rhombohedral AuAlSbCl (No. 160), at 1.5 GPa
functional: r²SCAN
volume: 23.4 Å³/atom

tetragonal Ni2GeSi (No. 123)
functional: AM05
remark: doubtful: it relaxed to a cell whose proportions differ from the given one's by over 8%
volume: 11.9 Å³/atom

monoclinic LaSc4InN6 (No. 12)
functional: PET-OMAD-S (machine-learned potential)
volume: 12.6 Å³/atom

hexagonal HgS (No. 186), +2.25% biaxial strain in the (0001) plane
functional: GGA-PBEsol
volume: 26.2 Å³/atom
experiment: unstrained HgS (F-43m): volume 25.05 Å³/atom (diffraction)